Task: estimate the DFT-PBEsol result for VPt [P4/mmm] (+1.5% biaxial strain in the (100) plane).
Answer: cell volume per atom 14.1 A^3/atom
Measurements on unstrained VPt (P4/mmm) find a volume of 14.08 Å³/atom (diffraction).